Task: estimate the DFT-PBEsol result for IrBC [P63mc].
Answer: density of states within about 0.2 eV of the Fermi level 0.439 states/eV per atom

Task: estimate the DFT-PBE result for LaNi3Pb2 [P6/mmm] (on the lattice of LaRu3Pb2).
Answer: density of states within about 0.2 eV of the Fermi level 1.167 states/eV per atom and largest spin moment on one atom 0.000 μB

Q: What does rev-vdW-DF2 give for a sheet of Ge2MnSe4?
A: The density of states within about 0.2 eV of the Fermi level is 0.309 states/eV per atom, the spin polarisation near the Fermi level is -64.60 % and the largest spin moment on one atom is 2.916 μB.

Task: estimate the DFT-PBEsol result for intermetallic Au2In [P63/mmc].
Answer: density of states within about 0.2 eV of the Fermi level 0.251 states/eV per atom

Task: estimate the DFT-PBEsol result for AlGa4 [P4/nbm].
Answer: density of states within about 0.2 eV of the Fermi level 0.397 states/eV per atom

Q: What does DFT-PBEsol give for SnP3 (tin phosphide) [R-3m] (at 8 GPa)?
A: The density of states within about 0.2 eV of the Fermi level is 0.183 states/eV per atom.

Task: estimate the rVV10 result for fluorite-type PtAl2 [Fm-3m].
Answer: density of states within about 0.2 eV of the Fermi level 0.395 states/eV per atom and mean Fermi velocity 9.873 10⁵ m/s

Q: What does DFT-PBEsol give for intermetallic NbRuRhCo [Pmmm]?
A: The density of states within about 0.2 eV of the Fermi level is 0.892 states/eV per atom and the mean Fermi velocity is 4.003 10⁵ m/s.

Q: What does DFT-r2SCAN give for intermetallic LaScIr4 [F-43m]?
A: The density of states within about 0.2 eV of the Fermi level is 0.557 states/eV per atom.

Q: What does PBE+D3 give for intermetallic Cu2AuAg [Pmm2] (+1% biaxial strain in the (001) plane) (remark: doubtful)?
A: The density of states within about 0.2 eV of the Fermi level is 0.291 states/eV per atom.

Q: What does DFT (LDA) give for TaGe (tantalum germanide) [P63/mmc]?
A: The density of states within about 0.2 eV of the Fermi level is 0.806 states/eV per atom and the mean Fermi velocity is 4.262 10⁵ m/s.

Q: What does DFT-PBEsol give for WP (tungsten phosphide) [I41md] (+2% uniaxial strain along [100])?
A: The density of states within about 0.2 eV of the Fermi level is 0.524 states/eV per atom, the mean Fermi velocity is 4.861 10⁵ m/s, the energy relative to the unstrained cell is 5.004 meV/atom and the uniaxial stress, positive in tension is 5.707 GPa.

Task: estimate the PW91 result for W3GeSi5 [Fmm2] (+4.5% biaxial strain in the (001) plane) (remark: doubtful: the average over energy may be far from the value at the Fermi level itself, and can even change the other way).
Answer: density of states within about 0.2 eV of the Fermi level 0.104 states/eV per atom

Q: What does SCAN give for CoNi3Ge2Si2 [P4mm] (+1.6% uniaxial strain along [001], other dimensions held)?
A: The density of states within about 0.2 eV of the Fermi level is 0.196 states/eV per atom.

Q: What does DFT-PBEsol give for intermetallic HfAuGa [P-6m2] (+4.5% biaxial strain in the (0001) plane, other dimensions held)?
A: The density of states within about 0.2 eV of the Fermi level is 0.495 states/eV per atom.

Task: estimate the r2SCAN+rVV10 result for SnWS2Se2 [P2/m] (at 4 GPa).
Answer: density of states within about 0.2 eV of the Fermi level 0.367 states/eV per atom

Task: estimate the DFT-PBEsol result for alpha-Sn.
Answer: density of states within about 0.2 eV of the Fermi level 0.072 states/eV per atom, shear modulus (Hill average) 21.11 GPa, Young's modulus (Hill average) 54.21 GPa, elastic constant C11 61.85 GPa, elastic constant C12 31.84 GPa and elastic constant C44 26.53 GPa
When Sn (Fd-3m) is measured, the C11 is 70 GPa (inelastic neutron scattering data), the C12 is 29.3 GPa (gray tin, 300 K) and the C44 is 36.2 GPa (inelastic neutron scattering). When Sn (I41/amd) is measured, the shear modulus is 20 GPa. When Sn (β, I41/amd) is measured, the Young's modulus is 50 GPa.

Q: What does DFT-PBE give for HfMoN2 (hafnium molybdenum nitride) [P-6m2]?
A: The density of states within about 0.2 eV of the Fermi level is 0.287 states/eV per atom and the mean Fermi velocity is 2.299 10⁵ m/s.

Task: estimate the DFT (LDA) result for intermetallic FeCoPtNi [Pmmm] (+2% uniaxial strain along [010]).
Answer: density of states within about 0.2 eV of the Fermi level 0.741 states/eV per atom, mean Fermi velocity 3.424 10⁵ m/s, spin polarisation near the Fermi level -34.69 %, largest spin moment on one atom 2.822 μB, energy relative to the unstrained cell 2.343 meV/atom and uniaxial stress, positive in tension 3.557 GPa

Task: estimate the WC result for TaWCN [R3m] (on the lattice of TaNbCN).
Answer: density of states within about 0.2 eV of the Fermi level 0.321 states/eV per atom and mean Fermi velocity 6.604 10⁵ m/s

Task: estimate the DFT-PBE result for VAlO3 [R-3].
Answer: density of states within about 0.2 eV of the Fermi level 0.509 states/eV per atom, spin polarisation near the Fermi level 99.99 % and largest spin moment on one atom 1.616 μB

Q: What does DFT-PBEsol give for hcp Li [P63/mmc]?
A: The density of states within about 0.2 eV of the Fermi level is 0.492 states/eV per atom, the mean Fermi velocity is 7.660 10⁵ m/s, the Drude plasma energy (mean over directions) is 6.531 eV, the Drude plasma energy (in the basal plane) is 6.532 eV, the Drude plasma energy (along c) is 6.530 eV and the resistivity times mean free path, ρλ (mean over directions) is 9.554 10⁻¹⁶ Ω m².
In experiments on Li (Im-3m), the plasma energy is 6.4 eV (Drude fit to optical data) and the plasma energy is 6.4 eV (by fitting optical data).

Task: estimate the DFT (LDA) result for Zr2TaC3 (zirconium tantalum carbide) [I4/mmm].
Answer: density of states within about 0.2 eV of the Fermi level 0.247 states/eV per atom

Q: What does DFT-PBE give for intermetallic Pt3Co2Ni [Cmmm]?
A: The density of states within about 0.2 eV of the Fermi level is 1.058 states/eV per atom, the spin polarisation near the Fermi level is -55.83 % and the largest spin moment on one atom is 1.892 μB.